DFT results

DFT-r2SCAN predicts that tetragonal Ga<sub>4</sub>Mn<sub>3</sub>PdY<sub>2</sub> in P-4m2, No. 115 has a lattice parameter a of 4.194 Å, a length of lattice vector c of 10.59 Å, a density ρ of 6.492 g/cm3 and a mean nearest-neighbour (NN) spacing of 2.632 Å.

DFT-PBEsol gives rhombohedral ErAgS<sub>2</sub> in R-3m, No. 166 an average volume per atom of 19.9 Å³ per atom.

DFT-HSE06 predicts that rhombohedral BiInLiCs in R3m, No. 160 has an average volume per atom of 37.8 Å³ per atom.

DFT (LDA) predicts that MnRu2Sb in Fm-3m has a heat of formation of 0.04 eV atom⁻¹.

PBEsol+DMFT predicts that tetragonal Cr<sub>4</sub>GdC<sub>4</sub> in I4/m, No. 87 has a maximum PM-phase persistent d-shell moment of 0.314 μ_B, a largest instantaneous d-shell magnetic moment of 1.878 μ_B and a QP mass enhancement of 1.308.

DFT-PBEsol predicts that orthorhombic Co<sub>5</sub>MoWTa in Amm2, No. 38 has a lowest zone-centre optic mode frequency (negative when imaginary) of 81.06 cm-1.

DFT-r2SCAN predicts that NbW3Mo in Fmm2 (at 8 GPa) has a density of states within about 0.2 eV of the Fermi energy of 0.409 states/eV per atom.

PBEsol+D3(BJ) predicts that monoclinic C<sub>14</sub>H<sub>8</sub>Se<sub>2</sub> in P2<sub>1</sub>/c, No. 14 (remark: doubtful: it includes the strain energy of another functional's geometry) has a heat of formation of 0.12 eV atom⁻¹.

DFT-HSE06 predicts that orthorhombic PtLa<sub>4</sub>O<sub>8</sub> in Cmmm, No. 65 has an average volume per atom of 14.4 Å³ per atom.

SevenNet-l3i5 (machine-learned potential) predicts that ScNbO4 in Cmmm (remark: without LO-TO splitting) has a highest optical phonon frequency at Γ of 769 cm-1.

DFT-r2SCAN gives rhombohedral sodium chloride in R3m, No. 160 (+1.5% biaxial strain in the (11-20) plane) an average volume per atom of 29.3 Å³ per atom. In the lab, unstrained NaCl (Fm-3m) shows a volume of 22.43 Å³/atom (298 K, diffraction).

DFT-PBEsol gives monoclinic MoFeSe<sub>4</sub> in P2/c, No. 13 a θ<sub>D</sub>^el of 411.2 K.

HSEsol predicts that orthorhombic Mg<sub>2</sub>BeSeTe<sub>2</sub> in Imm2, No. 44 (-2.4% biaxial strain in the (010) plane) has a calculated smallest direct gap of 2.107 eV and a 50th-percentile optical transition energy of 6.072 eV.

DFT-PBEsol predicts that monoclinic V<sub>2</sub>AgScO<sub>7</sub> in C2, No. 5 (-1.6% uniaxial strain along [100]) has a strain energy per atom of 0.874 meV atom⁻¹ and a σ (uniaxial, tension positive) of -1.195 GPa.

DFT (LDA) predicts that cubic calcium hydride in Fm-3m, No. 225 (started as Pbcn) has a ΔE relative to the rutile structure of -124.0 meV atom⁻¹.

mBEEF predicts that triclinic Sc<sub>2</sub>BaS<sub>4</sub>O<sub>12</sub> in P-1, No. 2 has a calculated electronic band gap of 4.20 eV.